DFT results

TcAs4 in P-1; HSE; calculated least direct gap: 1.09 eV; calculated band gap with spin-orbit coupling: 0.72 eV; density: 6.92 g/cm³; energy above competing phases: -17 meV/atom
K4BN2Cl in C2/m; r²SCAN; calculated least direct gap: 1.15 eV
Mg3Be7H20 in P2_1; r²SCANh; calculated least direct gap: 5.85 eV; density: 1.01 g/cm³; energy above competing phases: 7 meV/atom
In4(C4H10S)F12·H2O in P1; HSE; calculated least direct gap: 3.84 eV; calculated band gap with spin-orbit coupling: 3.84 eV
monoclinic hafnium oxide; r²SCAN; calculated least direct gap: 4.66 eV [lab value: smallest direct gap 5.61 eV (monoclinic, powder, 300 K, diffuse reflectance)]
MnGa3O6 in Ibca; r²SCAN+U; calculated least direct gap: 1.82 eV
Zn3AsON3 in Cm; HSE; calculated least direct gap: 2.62 eV
MnAlO3 in Pnma; HSE; calculated least direct gap: 3.39 eV
PdSiS3 in Pbam; HSE; calculated least direct gap: 2.62 eV
ZnMo2O7 in C2; HSE; calculated least direct gap: 3.51 eV
RbAgFeF6 in I-4m2; HSE; calculated least direct gap: 2.65 eV; density: 4.05 g/cm³; energy above competing phases: 23 meV/atom
TiP2Se6 in Fdd2; r²SCANh; calculated least direct gap: 1.99 eV; calculated band gap with spin-orbit coupling: 1.93 eV; density: 3.62 g/cm³; energy above competing phases: -46 meV/atom
Ba3MgO4 in P4/nmm; r²SCAN; calculated least direct gap: 2.30 eV
LiBe4P3 in Cm; HSE; calculated least direct gap: 2.24 eV
chalcopyrite ZnGeSb2 in I-42d; HSE; calculated least direct gap: 0.51 eV
NiAs-type vanadium monotelluride; HSE; calculated least direct gap: 1.09 eV